First-principles data

Q: What does DFT-HSE06 give for cubic spinel CuIn5S8?
A: The calculated band gap is 1.1 eV.
In experiments on CuIn5S8 (alloy, Fd-3m), the band gap is 1.35 eV (0 K, intrinsic resistivity and Hall effect).

Q: What does HSE06 with spin-orbit coupling give for rock-salt BaO in Fm-3m?
A: The calculated band gap is 3.3 eV.
Experiment gives it a band gap of 4.0 eV (rocksalt).

Q: What does DFT-HSE06 give for trigonal Mg3SeS2 in P-3m1, No. 164?
A: The calculated band gap is 2.9 eV.

Task: estimate the DFT-HSE06 result for monoclinic ScInS3 in C2/m, No. 12.
Answer: calculated band gap 0.9 eV

Task: estimate the r2SCAN+rVV10 result for alpha-strontium metasilicate.
Answer: calculated band gap 5.2 eV

Task: estimate the DFT-r2SCAN result for LiNiN in Pmc21.
Answer: calculated band gap 0.4 eV

Task: estimate the DFT-HSE06 result for triclinic Ag16Cu8AuP7Se32 in P1, No. 1.
Answer: calculated band gap 0.5 eV

Task: estimate the DFT-HSE06 result for Li2FeGaO4 in Pc.
Answer: calculated band gap 4.8 eV

Q: What does DFT-HSE06 give for tetragonal Cd5OS4 in I-4m2, No. 119?
A: The calculated band gap is 1.8 eV.

Task: estimate the DFT-HSE06 result for orthorhombic CsTbZnSe3 in Cmcm, No. 63 (remark: 4f levels left out).
Answer: calculated band gap 3.1 eV

Q: What does DFT-HSE06 give for Ag2O3 in Fdd2?
A: The calculated band gap is 1.9 eV.

Task: estimate the DFT-HSE06 result for K3La(PO4)2 in P21/m.
Answer: calculated band gap 6.8 eV